crystal  space group  functional  remark  result  measured
Mg2AgAuSb2  P-4m2  DFT (LDA)  -  electronic density of states near the Fermi level (within about 0.4 eV) 0.149 states/eV per atom; MgAgSb–MgAuSb mixing energy (F-43m endmembers as reference) 1.013 meV per atom  -
Pt-Al compound Pt3Al  I4/mcm  DFT (LDA)  -  electronic density of states near the Fermi level (within about 0.4 eV) 0.521 states/eV per atom  -
pyrite-type osmium diselenide  -  DFT (r2SCAN)  doubtful  electronic density of states near the Fermi level (within about 0.4 eV) 0.056 states/eV per atom  -
ZnOsO4 (zinc osmium oxide)  P2/c  DFT (r2SCAN)  -  electronic density of states near the Fermi level (within about 0.4 eV) 0.580 states/eV per atom  -
L12 titanium trialuminide  -  LAK  -  electronic density of states near the Fermi level (within about 0.4 eV) 0.495 states/eV per atom  -
CoRh2Al3  P-3m1  DFT-PBEsol  doubtful  electronic density of states near the Fermi level (within about 0.4 eV) 0.340 states/eV per atom  -
Pt-Au compound PtAu  P4/mmm  SCAN  doubtful  electronic density of states near the Fermi level (within about 0.4 eV) 0.769 states/eV per atom  -
K-Li compound KLi3  Fm-3m  SCAN  -  electronic density of states near the Fermi level (within about 0.4 eV) 0.536 states/eV per atom  -
HfZr2B6  R-3m  DFT-PBE  -  electronic density of states near the Fermi level (within about 0.4 eV) 0.093 states/eV per atom; HfB2–ZrB2 mixing energy (P6/mmm endmembers as reference) -0.050 meV per atom  -
HfZrN2 (hafnium zirconium nitride)  P4/mmm  DFT (LDA)  -  electronic density of states near the Fermi level (within about 0.4 eV) 0.303 states/eV per atom; ZrN–HfN mixing energy (Fm-3m endmembers as reference) -0.055 meV per atom  -
L12 TaRh3  -  AM05  -  electronic density of states near the Fermi level (within about 0.4 eV) 0.592 states/eV per atom  -
NiH (nickel hydride)  Fm-3m  DFT (r2SCAN)  -  electronic density of states near the Fermi level (within about 0.4 eV) 0.454 states/eV per atom  -
TiAl2B6  R-3m  DFT-PBEsol  -  electronic density of states near the Fermi level (within about 0.4 eV) 0.234 states/eV per atom; Voigt–Reuss–Hill shear modulus 147.1 GPa; Young's modulus (Voigt–Reuss–Hill average) 359.0 GPa; maximum phonon frequency at Γ (simulation cell) 984.9 cm⁻¹; TiB2–AlB2 mixing energy (P6/mmm endmembers as reference) 67.16 meV per atom; Hill-averaged Poisson ratio 0.220  -
Ti4C3N  Pm-3m  DFT (LDA)  -  electronic density of states near the Fermi level (within about 0.4 eV) 0.224 states/eV per atom; Voigt–Reuss–Hill shear modulus 217.2 GPa; Young's modulus (Voigt–Reuss–Hill average) 522.8 GPa; maximum phonon frequency at Γ (simulation cell) 617.6 cm⁻¹; TiC–TiN mixing energy (Fm-3m endmembers as reference) -32.73 meV per atom; Hill-averaged Poisson ratio 0.204  -
AlB2-type YB2  P6/mmm  DFT-PBE  -  electronic density of states near the Fermi level (within about 0.4 eV) 0.329 states/eV per atom  -
rock-salt ZrC  Fm-3m  SCAN  -  electronic density of states near the Fermi level (within about 0.4 eV) 0.141 states/eV per atom  -
Lu-Ru compound LuRu  Pm-3m  rSCAN  -  electronic density of states near the Fermi level (within about 0.4 eV) 0.885 states/eV per atom  -
Al-In compound AlIn  P4/mmm  DFT-PBEsol  -  electronic density of states near the Fermi level (within about 0.4 eV) 0.429 states/eV per atom; maximum phonon frequency at Γ (simulation cell) 209.9 cm⁻¹  -
α-titanium  P63/mmc  DFT (r2SCAN)  -  electronic density of states near the Fermi level (within about 0.4 eV) 1.066 states/eV per atom; orientationally averaged unscreened plasma frequency 3.911 eV; ab-plane unscreened plasma frequency 3.853 eV; Drude plasma frequency for light polarized along c 4.023 eV; directionally averaged resistivity–mean free path product 12.04 10⁻¹⁶ Ω m²; basal-plane ρλ 12.99 10⁻¹⁶ Ω m²  plasma energy = 2.52 eV (Drude fit by eye to infrared optical constants)
Y-Tl-Zn compound Y3Tl2Zn  P-3m1  DFT (LDA)  -  electronic density of states near the Fermi level (within about 0.4 eV) 0.677 states/eV per atom; YTl–YZn mixing energy (Pm-3m endmembers as reference) 7.157 meV per atom  -
Ga4SbN3  P-43m  DFT-PBEsol  doubtful  electronic density of states near the Fermi level (within about 0.4 eV) 0.242 states/eV per atom  -
Rh (rhodium metal)  -  rev-vdW-DF2  -  electronic density of states near the Fermi level (within about 0.4 eV) 1.431 states/eV per atom  -
CdPb3  Pm-3m  WC  doubtful  electronic density of states near the Fermi level (within about 0.4 eV) 0.508 states/eV per atom  -
ScTi2B6 (scandium titanium boride)  R-3m  DFT-PBE  -  electronic density of states near the Fermi level (within about 0.4 eV) 0.205 states/eV per atom; TiB2–ScB2 mixing energy (P6/mmm endmembers as reference) 8.764 meV per atom  -
YZr3B8 (yttrium zirconium boride)  P6/mmm  DFT-PBE  -  electronic density of states near the Fermi level (within about 0.4 eV) 0.157 states/eV per atom; YB2–ZrB2 mixing energy (P6/mmm endmembers as reference) 9.152 meV per atom  -
TiSi2 (titanium disilicide)  I4/mcm  DFT-PBEsol  -  electronic density of states near the Fermi level (within about 0.4 eV) 0.897 states/eV per atom  -
pyrite-type osmium disulfide  Pa-3  DFT-PBE  doubtful  electronic density of states near the Fermi level (within about 0.4 eV) 0.061 states/eV per atom  -
CrMo  Pm-3m  LAK  -  electronic density of states near the Fermi level (within about 0.4 eV) 0.568 states/eV per atom; enthalpy of mixing ΔH_mix with respect to pure Im-3m chromium and Im-3m molybdenum 46.06 meV per atom  -
ScCo2Si2 (scandium cobalt silicide)  I4/mmm  vdW-DF  -  electronic density of states near the Fermi level (within about 0.4 eV) 0.635 states/eV per atom  -
γ-magnesium silver antimonide  -  DFT-PBEsol  -  electronic density of states near the Fermi level (within about 0.4 eV) 0.161 states/eV per atom; Voigt–Reuss–Hill shear modulus 19.59 GPa; Young's modulus (Voigt–Reuss–Hill average) 53.59 GPa; elastic modulus C11 79.42 GPa; elastic modulus C12 61.49 GPa; elastic modulus C44 32.83 GPa  MgAgSb (I-4c2): Young's modulus = 55 GPa (polycrystal, nanostructure, indentation)
Cu  Fm-3m  SCAN  -  electronic density of states near the Fermi level (within about 0.4 eV) 0.304 states/eV per atom  -
LiGa  Fd-3m  DFT (r2SCAN)  doubtful  electronic density of states near the Fermi level (within about 0.4 eV) 0.092 states/eV per atom  -